Computed values

## alpha-quartz SiO2 [P3221]
MS2 results
remark: doubtful: it includes the strain energy of another functional's geometry
formation energy per atom: -2.69 eV per atom
lab value: formation enthalpy -910.6 kJ/mol (298.15 K, CODATA key value)

## tetragonal ordered Hf$_{0.5}$Ti$_{0.5}$N(110) slab [P4/mmm, no. 123], slab thickness = 4.4 Å
GGA-PBE results
remark: doubtful: it includes the strain energy of another functional's geometry
surface formation energy: 1.30 J m⁻²

## tetragonal NaAlSi [P4/nmm, no. 129], Sn on the Al site (SnAl), substitution level 1/8
GGA-PBEsol results
ΔE$_{sub}$: 0.79 eV

## orthorhombic Ge$_{2}$N$_{2}$O(010) slab [Cmc2$_{1}$, no. 36], slab thickness = 5.8 Å
GGA-PBE results
electron affinity (EA): 4.90 eV

## hexagonal CoNiP [P-62m, no. 189]
LAK results
remark: doubtful: it includes the strain energy of another functional's geometry
formation energy per atom: -0.28 eV per atom

## Li4Ag2PbBi [R3m], (11-20) surface, 9.4 Å film
PBE+D3(BJ) results
remark: doubtful: it includes the strain energy of another functional's geometry
surface formation energy: 0.87 J m⁻²

## rhombohedral InGaO$_{3}$ [R-3, no. 148]
MACE-MPA-0+D3(BJ) (machine-learned potential) results
formation energy per atom: -1.92 eV per atom

## orthorhombic ordered Cd$_{0.25}$Zn$_{0.75}$O [Amm2, no. 38]
GGA-PBEsol results
atomic volume: 13.3 A^3/atom

## monoclinic ordered Sb$_{2}$Se$_{1.5}$S$_{1.5}$ [P2/m, no. 10]
PBE+D3(BJ) results
calculated density: 5.461 g/cm3
mean NN distance: 2.743 angstrom
lattice parameter a: 6.844 angstrom
unit-cell parameter b: 3.951 angstrom
lattice parameter c: 9.488 angstrom
conventional unit cell angle β: 103.6 °

## rhombohedral ordered AlP$_{0.5}$As$_{0.5}$ [R3m, no. 160]
rSCAN results
remark: doubtful: it includes the strain energy of another functional's geometry
formation energy per atom: -0.69 eV per atom

## cubic MoCoSi(110) slab [F-43m, no. 216], slab thickness = 9.8 Å
GGA-PBE results
mean NN distance: 2.333 angstrom
film thickness (nucleus to nucleus): 8.038 angstrom
closest atom–atom distance: 2.247 angstrom

## trigonal TiNbCN(11-20) slab [P3m1, no. 156], slab thickness = 7.4 Å
vdW-DF-cx results
remark: doubtful: it includes the strain energy of another functional's geometry
surface formation energy: 3.00 J m⁻²

## tetragonal LuVS$_{4}$ [I4$_{1}$/amd, no. 141], Ti on the vanadium site ($\mathrm{Ti_{V}}$), substitution level 1/6
AM05 results
remark: doubtful: it includes the strain energy of another functional's geometry
ΔE$_{sub}$: -0.35 eV

## monoclinic W$_{3}$MoSeS$_{5}$Te$_{2}$ [Pm, no. 6]
r2SCAN+D3(BJ) results
formation energy per atom: -0.71 eV per atom

## InGaSe2 [P-3m1], sheet, 3 layers
MACE-MPA-0+D3(BJ) (machine-learned potential) results
energy of cleavage: 0.31 J m⁻²

## LiNbO3-type TiMnO$_{3}$, neutral vacant Mn site (VMn), supercell size: 40 atoms
GGA-PBE results
net spin magnetic moment per cell: 3 μB
maximum local spin moment: 4.534 μB

## B4 C4 Ca1 Pb1 [I422]
HSE06@PBE results
computed direct band gap: 1.679 eV

## orthorhombic Ba$_{2}$SrTi$_{3}$O$_{9}$ [Pmm2, no. 25]
GGA-PBE results
lattice parameter a: 3.974 angstrom
unit-cell parameter b: 11.92 angstrom
lattice parameter c: 4.147 angstrom

## VPt3 [Pm-3m], (111) surface, 8.9 Å film
BLYP results
vacuum work function: 4.73 eV

## orthorhombic tantalum(V) oxide(010) slab [Pmmn, no. 59], slab thickness = 13.0 Å
r²SCAN results
electron affinity (EA): 4.43 eV
lab value: Ta2O5 (phase not stated): electron affinity 3.2 eV

## cubic ordered CdTe$_{0.75}$Se$_{0.25}$ [P-43m, no. 215]
PET-MAD-S 1.6 (machine-learned potential) results
aggregate shear-wave velocity V$_{S}$: 1.552 km s⁻¹
θ$_{D}$ from the mean sound velocity: 160.9 K

## bronze-phase titanium(IV) oxide(001) slab, slab thickness = 6.3 Å
GGA-PBE results
surface formation energy: 0.39 J m⁻²
lab value: TiO2 (rutile, P42/mnm): mean surface energy 2.2 J/m² (calorimetry)

## hexagonal Ba$_{5}$Al$_{5}$Pb [P-6m2, no. 187], neutral vacant Al site (VAl) (4-fold site), 33-atom cell, chemical potentials of the pure elements
MS2 results
remark: doubtful: it includes the strain energy of another functional's geometry
ΔE$_{f}$: 1.55 eV

## umangite (Cu$_{3}$Se$_{2}$), P on the Se site (PSe), 12.5% P substitution
GGA-PBEsol results
lattice parameter a: 6.217 angstrom
lattice parameter c: 4.294 angstrom
⟨d$_{NN}$⟩ (dopant site, 6-fold coordination): 2.312 angstrom
lattice volume change on a per-atom basis: -1.540 %